Computed values

SG4 gives Ac2NOCl (No. 156) a volume of 22.6 Å³ per atom.
rev-vdW-DF2 gives sulfurous oxychloride (No. 14) (external pressure of 1 GPa) a volume of 21.5 Å³ per atom.
mBEEF predicts that TiWRuCo3 (No. 160) has a density of states within about 0.2 eV of the Fermi level of 0.970 states/eV per atom, a spin polarisation near the Fermi level of 6.80 % and a largest spin moment on one atom of 1.446 μB.
Measurements on C10H12N2O4 (P-1) find a volume of 9.23 Å³/atom (294 K, diffraction). HSE06+D3(BJ) gives C10H12N2O4 (P-1) a volume of 8.8 Å³ per atom.
r²SCAN+D3(BJ) gives Al2Se5 (No. 12) a hole mass (harmonic mean over directions) of 0.815 m_e.
As measured, WGe2 (MoSi2 type, I4/mmm) has a density of 12.1 g/cm³ (X-ray density, Ge-rich limit of homogeneity range, X-ray powder diffraction). DFT (r2SCAN) gives WGe2 (P6222) a lattice constant a of 4.809 Å, a lattice constant c of 6.774 Å, a density of 12.08 g/cm³, a mean distance to the nearest neighbour of 2.649 Å and a shortest distance from W to another atom of 2.652 Å.
DFT (r2SCAN) gives BiAlF6 (R-3) (remark: doubtful) a hole mass (harmonic mean over directions) of 8.822 m_e.
DFT-PBEsol predicts that Rb2SnH5F (No. 107) has an onset of strong absorption (10 per μm) of 4.352 eV, a reflectance at 589 nm of 9.638 %, a refractive index at 589 nm of 1.900, an extinction coefficient at 589 nm of 0.000, a refractive index at 193 nm of 1.903 and an extinction coefficient at 193 nm of 1.317.